Ti3Fe4Sn (space group P4/mmm) was studied in mBEEF, where its reflectance at 589 nm equals 56.19 %, its refractive index at 589 nm equals 5.262, its extinction coefficient at 589 nm equals 2.972, its refractive index at 193 nm equals 1.299 and its extinction coefficient at 193 nm equals 2.344.
WIr2Co (space group Amm2) was studied in MACE-MPA-0 (machine-learned potential), where its energy of formation equals -0.25 eV/atom.
Within r2SCAN0, monoclinic Sn<sub>3</sub>SeTe<sub>2</sub> (space group C2/c, no. 15) is found to have a calculated band gap of 0.42 eV.
cubic Mn<sub>3</sub>Sn (space group Pm-3n, no. 223) was studied in HSE06 (remark: not the ground state), where its elastic constant C44 equals 23.55 GPa, its largest spin moment on one atom equals 4.245 μB, its Poisson's ratio (Hill average) equals 0.270, its longitudinal speed of sound in a polycrystal equals 4.060 km/s, its transverse speed of sound in a polycrystal equals 2.279 km/s and its elastic Debye temperature equals 285.3 K. When Mn3Sn (hexagonal, AB-stacked breathing kagome, P63/mmc) is measured, the ordered moment is 3 μB (for Mn, neutron diffraction).